Calculated properties

When unstrained LiI (Fm-3m) is measured, the volume is 27.00 Å³/atom (diffraction).
Q: What does CHGNet 0.3.0+D3(BJ) (machine-learned potential) give for LiI in Fm-3m (-1.5% biaxial strain in the (001) plane)?
A: The volume is 24.7 Å³/atom.